DFT-LDA run on WSTe, neutral point defect V_S in a sheet, 36 atoms per supercell finished: calculated max. energy gap near EF = 0.953 eV, calculated HOMO-LUMO gap = 0.953 eV
HSE run on Ga2SiTe (space group I-42d), neutral Ga vacancy, 64-atom cell finished: calculated max. energy gap near EF = 0.789 eV, calculated HOMO-LUMO gap = 0.000 eV
HSE run on Zn7S2Te5 (space group R3m, #160), point defect Se_S (site 1 of 2), 25% Se substitution finished: calculated max. energy gap near EF = 1.281 eV, calculated HOMO-LUMO gap = 1.281 eV
HSE06+D3(BJ) run on BeSe8 (space group P1, #1), intermediate defect pair finished: calculated max. energy gap near EF = 0.931 eV, calculated HOMO-LUMO gap = 0.931 eV
MVS run on Mg2Zn2Se3Te (space group Cm, #8), neutral point defect V_Te, 32 atoms per supercell finished: calculated max. energy gap near EF = 2.635 eV, calculated HOMO-LUMO gap = 2.635 eV
RS-DDH run on Rb2MnF5 (space group P4/mmm, #123) finished: calculated max. energy gap near EF = 6.958 eV, calculated HOMO-LUMO gap = 6.958 eV, largest atomic spin magnetic moment = 3.489 μ_B; vs observed: ordered moment 3.3 μB (for Mn, give or take 0.1, by neutron diffraction, on a powder)
HSE run on CrGaB2O6 (space group R-3, #148) finished: calculated max. energy gap near EF = 5.050 eV, calculated HOMO-LUMO gap = 5.050 eV, largest atomic spin magnetic moment = 2.891 μ_B
r²SCAN run on Cd3HgS4 (space group P-43m, #215), point defect Ag_Cd, 1/12 substitution finished: calculated max. energy gap near EF = 0.906 eV, calculated HOMO-LUMO gap = 0.000 eV
HSE run on MgZn3SeTe3 (space group Cm), neutral Mg-on-Zn antisite (next to 1 Se and 3 Te), 32-atom cell finished: calculated max. energy gap near EF = 1.983 eV, calculated HOMO-LUMO gap = 1.983 eV
GGA-PBEsol run on Ba2MgF6 (space group P-3m1, #164), point defect O_F, 1/18 substitution finished: calculated max. energy gap near EF = 5.407 eV, calculated HOMO-LUMO gap = 0.775 eV
HISS run on post-perovskite MgGeO3 (space group Cmcm, #63), point defect S_O (4-fold site), 1/18 substitution finished: calculated max. energy gap near EF = 3.770 eV, calculated HOMO-LUMO gap = 3.770 eV; vs observed: undoped MgGeO3 (Pbca): optical gap 5.68 eV (polycrystal, 295 K, diffuse reflectance)
mBEEF run on Mg6La3Zn3AsP8 (space group P31m, #157), closely spaced dopants finished: calculated max. energy gap near EF = 1.061 eV, calculated HOMO-LUMO gap = 1.061 eV
HISS+SOC run on KSn2Se4 (space group P1, #1), point defect Te_Se (site 2 of 5), 1/16 substitution finished: calculated max. energy gap near EF = 2.184 eV, calculated HOMO-LUMO gap = 2.184 eV
r²SCAN+D3(BJ) run on In4Se3S (space group P3m1) finished: calculated max. energy gap near EF = 0.760 eV, calculated HOMO-LUMO gap = 0.760 eV
SCAN0 run on ZnHfN2 (space group I-42d, #122), neutral point defect Zn_Hf, 32 atoms per supercell finished: calculated max. energy gap near EF = 2.251 eV, total spin moment ms of the cell = 2 μ_B, largest atomic spin magnetic moment = 0.328 μ_B
r²SCANh run on SrPb2Te3 (space group P-3m1, #164), neutral point defect V_Te (next to 3 Pb and 3 Sr), 24 atoms per supercell finished: calculated max. energy gap near EF = 1.148 eV, calculated HOMO-LUMO gap = 1.148 eV
TASK run on Mg2Cd4S3Se3 (space group P3m1, #156), point defect Te_Se (next to 4 Cd), 1/12 substitution finished: calculated max. energy gap near EF = 2.357 eV, calculated HOMO-LUMO gap = 2.357 eV
DD-r²SCANH run on Cs4KCuO2Se (space group P4/mmm, #123), neutral point defect Cs_K, 36 atoms per supercell finished: calculated max. energy gap near EF = 3.389 eV, calculated HOMO-LUMO gap = 3.389 eV
HSE run on delafossite CuAlO2 (space group R-3m, #166) finished: calculated max. energy gap near EF = 3.486 eV, calculated HOMO-LUMO gap = 3.486 eV
HSE run on In3Ga3AlSb7 (space group P1, #1), neutral point defect Al_In (site 1 of 3), 28 atoms per supercell finished: calculated max. energy gap near EF = 0.713 eV, calculated HOMO-LUMO gap = 0.713 eV
DD-r²SCANH run on wurtzite ZnS finished: calculated max. energy gap near EF = 4.035 eV, calculated HOMO-LUMO gap = 4.035 eV; vs observed: band gap 3.91 eV (2H, 2 K, gap at Gamma)
HISS run on γ-TaNO, point defect Re_Ta (next to 3 N and 3 O), 1/12 substitution (remark: doubtful) finished: calculated max. energy gap near EF = 1.939 eV; vs observed: undoped TaNO (C2/m): optical gap 2.15 eV (roughly, at an unstated temperature)
sX-LDA run on MgCd3S3Te (space group Cm, #8) finished: calculated max. energy gap near EF = 1.000 eV, calculated HOMO-LUMO gap = 1.000 eV
HISS run on MnPbTeO6 (space group P312, #149), point defect F_O, 16.7% F substitution (remark: not the ground state) finished: calculated max. energy gap near EF = 3.890 eV, calculated HOMO-LUMO gap = 3.890 eV, total spin moment ms of the cell = 4 μ_B, largest atomic spin magnetic moment = 3.503 μ_B